Calculated properties

Crystal  Symmetry  Theory  Magnetic moment [μB/atom]  experimental value
NaCl-type PuSb  -  DFT (PBEsol)  2.5  net moment = 0.335 μB/atom (by magnetisation measurements)
RuCo₂NiAl₂  P3m1, no. 156  HSE06 hybrid DFT  0.5  -